Calculated properties

Compound  Space group  System  measured  Method  Remark  Result
L12 PtNi₃  Pm3̄m, #221  -  -  TPSS  -  density of states within about 0.2 eV of the Fermi level 1.485 states/eV per atom; mean Fermi velocity 2.649 10⁵ m/s; spin polarisation near the Fermi level -66.32 %; largest spin moment on one atom 0.723 μB
FePdS₂  P6̄m2, #187  under 8 GPa  -  hybrid DFT (HSE06)  -  density of states within about 0.2 eV of the Fermi level 0.294 states/eV per atom
Mn₃Pt  P6₃/mmc, #194  -  -  DFT (LDA)  -  density of states within about 0.2 eV of the Fermi level 0.547 states/eV per atom
Ag₃Zn  Pm3̄m, #221  -  -  DFT (LDA)  -  density of states within about 0.2 eV of the Fermi level 0.262 states/eV per atom; mean Fermi velocity 11.65 10⁵ m/s
NaGaBi  C2/m, #12  [100]–[010] shear strain: +3.6%  -  MS2  -  density of states within about 0.2 eV of the Fermi level 0.113 states/eV per atom
ordered Sr₀.₅Ca₀.₅P₂  C2, #5  -  -  hybrid DFT (HSE06)  doubtful: the k-mesh, or the interpolation on it, may be too coarse  density of states within about 0.2 eV of the Fermi level 0.164 states/eV per atom
AlNi  C2/m, #12  -3% (001) biaxial strain  -  MS-B86bl  -  density of states within about 0.2 eV of the Fermi level 0.360 states/eV per atom
lithium hexafluoromolybdate(IV) (Li₂MoF₆)  P312, #149  -1.5% (0001) biaxial strain  -  WC  -  density of states within about 0.2 eV of the Fermi level 0.860 states/eV per atom; spin polarisation near the Fermi level 100 %; largest spin moment on one atom 1.554 μB; energy relative to the unstrained cell 1.413 meV/atom; mean in-plane stress, positive in tension -1.339 GPa
Ga3AlN2As2  Pm  -  -  MS0  -  density of states within about 0.2 eV of the Fermi level 0.023 states/eV per atom
ZrTaSnS₆  Cm, #8  +1% (001) biaxial strain  -  LAK  -  density of states within about 0.2 eV of the Fermi level 0.263 states/eV per atom
Pt5Ge  Cmmm  -  -  DFT (LDA)  -  density of states within about 0.2 eV of the Fermi level 0.899 states/eV per atom
In₂AlAs₃  I4/mmm, #139  -  -  hybrid DFT (HSE06)  -  density of states within about 0.2 eV of the Fermi level 0.421 states/eV per atom
TaNbPt  P4/nmm, #129  -  -  DFT (LDA)  -  density of states within about 0.2 eV of the Fermi level 0.793 states/eV per atom
VTa₂TiN₄  P3m1, #156  -  -  DFT-PBEsol  -  density of states within about 0.2 eV of the Fermi level 0.413 states/eV per atom
Sn₃Se₄Te₂  P6̄m2, #187  -  -  mTASK  doubtful  density of states within about 0.2 eV of the Fermi level 0.391 states/eV per atom
Nb₂VN₃  R32, #155  -  -  DFT (r2SCAN)  -  density of states within about 0.2 eV of the Fermi level 0.106 states/eV per atom
HfV₂N  Cmmm, #65  same cell size and shape as HfTi₂N  -  DFT (r2SCAN)  -  density of states within about 0.2 eV of the Fermi level 0.774 states/eV per atom; mean Fermi velocity 2.716 10⁵ m/s; spin polarisation near the Fermi level 14.88 %; largest spin moment on one atom 0.494 μB
A15 V₃Pt  -  +2% (001) biaxial strain  -  DFT (LDA)  -  density of states within about 0.2 eV of the Fermi level 1.521 states/eV per atom
Ag₃O₂  R3̄m, #166  -  -  DFT (LDA)  -  density of states within about 0.2 eV of the Fermi level 0.790 states/eV per atom
LaTiNi₂Ge₂  P3̄m1, #164  -  -  hybrid DFT (HSE06)  -  density of states within about 0.2 eV of the Fermi level 0.360 states/eV per atom
InTe  Fm-3m  +1% uniaxial strain along [110]  -  DFT (r2SCAN)  -  density of states within about 0.2 eV of the Fermi level 0.481 states/eV per atom; mean Fermi velocity 9.438 10⁵ m/s; energy relative to the unstrained cell 0.431 meV/atom; uniaxial stress, positive in tension 0.399 GPa
BaMn₂Ge₂  I4/mmm, #139  -2% (001) biaxial strain  unstrained BaMn2Ge2 (I4/mmm): ordered moment = 3.6 μB (for Mn, 2 K, neutron diffraction)  DFT (r2SCAN)  -  density of states within about 0.2 eV of the Fermi level 0.646 states/eV per atom; spin polarisation near the Fermi level -16.81 %; largest spin moment on one atom 2.786 μB
Zr₅Zn  P4/mmm, #123  -  -  DFT-PBEsol  -  density of states within about 0.2 eV of the Fermi level 1.178 states/eV per atom; shear modulus (Hill average) 32.87 GPa; Young's modulus (Hill average) 88.86 GPa; elastic constant C11 143.8 GPa; elastic constant C12 57.95 GPa; elastic constant C13 93.25 GPa
NpRh₂Ge₂  I4/mmm, #139  +1% (110) biaxial strain  -  DFT (r2SCAN)  -  density of states within about 0.2 eV of the Fermi level 0.551 states/eV per atom; spin polarisation near the Fermi level 22.62 %; largest spin moment on one atom 3.917 μB